LaMnNi$_{4}$ (Cccm) was studied in r2SCAN (remark: the magnetic order is undecided), where its largest atomic moment equals 3.62 μB, its magnetisation equals 0.66 T, its size of the spin polarisation at Fermi level equals 35 % and its lead of parallel spins over the best other order equals 1 meV per magnetic atom. In the lab, LaMnNi4 (alloy, P6/mmm) shows an ordered moment of 3.25 μB (for Mn, 30 K, neutron powder diffraction).

Within r2SCAN, CrAs2O7 (P21) is found to have a largest atomic moment of 1.67 μB, a magnetisation of 0.17 T and a lead of parallel spins over the best other order of 2 meV per magnetic atom.

VTcCl$_{6}$ (P$\bar{3}$1c) was studied in r2SCAN+U+rVV10, where its net moment equals 0.00 μB per atom.

Within r2SCAN+U, MgFeF$_{6}$ (P2$_{1}$/c) is found to have a capacity on filling it with Li of 133 mAh/g and a mean voltage of filling it with Li of 6.32 V.

ReGe$_{2}$ (C2/m) was studied in r2SCAN, where its energy of formation equals 0.03 eV per atom. Experimentally, ReGe2 (phase not stated) has a formation enthalpy of -8.37 kJ/mol (vapor-tension measurements).

KN$_{2}$ (I4/mmm) was studied in r2SCAN (remark: the magnetic order is undecided), where its largest atomic moment equals 0.08 μB, its magnetisation equals 0.12 T, its size of the spin polarisation at Fermi level equals 40 % and its lead of parallel spins over the best other order equals 2.1 meV per magnetic atom.

Within r2SCAN, alpha-cesium fluorosulfinate is found to have a net moment of 0.00 μB per atom.

Rb$_{2}$HfBr$_{6}$ (Fm$\bar{3}$m) was studied in PBE, where its volume equals 36.8 Å³ per atom.

Within r2SCAN+U, trivanadium pentoxide (Cm) is found to have a calculated band gap of 0.16 eV. As measured, V3O5 (semiconducting low-temperature phase, P2/c) has an optical gap of 0.62 eV (single crystal, 296 K, direct-transition plot, approximate, reflectance).

SrCaMn$_{2}$O$_{6}$ (P2$_{1}$/m) was studied in r2SCAN+U, where its density equals 5.19 g/cm³ and its energy above competing phases equals 42 meV/atom.

HgNiF$_{5}$ (Immm) was studied in r2SCAN+U, where its energy of formation equals -1.72 eV per atom.

Within r2SCAN+U, Ag$_{2}$NiF$_{8}$ (P$\bar{1}$) is found to have a calculated band gap of 0.74 eV.

WReCo2Si2 (Cmc21) was studied in r2SCAN, where its volume equals 11.8 Å³ per atom.

KGdS$_{2}$ (R$\bar{3}$m) was studied in r2SCAN, where its shear modulus equals 29 GPa and its Young's modulus equals 73 GPa.

Within r2SCAN, NaVSi$_{2}$O$_{6}$ (C2/c) is found to have a density of 3.52 g/cm³, an energy above competing phases of -35 meV/atom and a cohesive energy of 6.04 eV/atom.

Within r2SCAN+D4, ZrGeTe$_{4}$ (Cmc2$_{1}$) is found to have a calculated band gap of 0.52 eV. When it is measured, the band gap is 0.5 eV (photoresponse onset).

Mn$_{2}$BeB$_{2}$ (P4/mbm) was studied in r2SCAN, where its highest vibration at Γ, without the longitudinal shift equals 929 cm⁻¹.

Within an optimally tuned hybrid (PBE-based, with a spin-orbit correction), CsCuO (Cmcm) is found to have a calculated excess of the least direct gap over the band gap, by the optimally tuned hybrid of 0.08 eV.

Within r2SCAN+rVV10, KNi$_{2}$CrO$_{6}$ (P$\bar{3}$1m) is found to have a volume of 13.1 Å³ per atom.

Within HSE06, Lu3Zn2P3S2 (R-3m) is found to have a calculated least direct gap of 2.16 eV.

Within r2SCAN, yttrium orthoborate (P2$_{1}$2$_{1}$2$_{1}$) is found to have a volume of 11.8 Å³ per atom. Experiment gives YBO3 (Cmcm) a volume of 10.89 Å³/atom (diffraction).

Y$_{3}$BiO$_{4}$Br$_{4}$ (P4mm) was studied in r2SCAN+rVV10, where its density equals 5.87 g/cm³, its energy above competing phases equals 5 meV/atom and its cohesive energy equals 5.51 eV/atom.

Within r2SCAN+rVV10, Li$_{5}$ZnSnSb (R3m) is found to have an energy of formation of -0.52 eV per atom.

Within r2SCAN, FeReN2 (P-6m2) is found to have a calculated band gap of 0.00 eV.